First-principles data

compound  symmetry  functional  atomic volume [Å³ per atom]  measured
Mo4TlB4  Immm  r2SCAN  12.1  -
triclinic Sb₃AsI₁₂Br₈Cl₂₄  P-1, No. 2  rev-vdW-DF2  32.6  -
orthorhombic GaCo₃WV₂Ge₂  Imm2, No. 44  r2SCAN  14.0  -
CsAg2VS4  Ama2  r2SCAN+rVV10  26.5  -
rhombohedral CsRb₂Cu₃As₂O₈  R-3m, No. 166  r2SCAN  18.1  -
monoclinic aluminum orthoborate  C2/c, No. 15  r2SCAN  7.5  AlBO3 (R-3c): volume 7.91 Å³/atom (diffraction)
tetragonal BeZn₃Te₄  I-42m, No. 121  r2SCAN+rVV10  26.6  -
trigonal Al₂Ga₂Si₁₁C₁₁O₆  P3m1, No. 156  r2SCAN+rVV10  10.3  -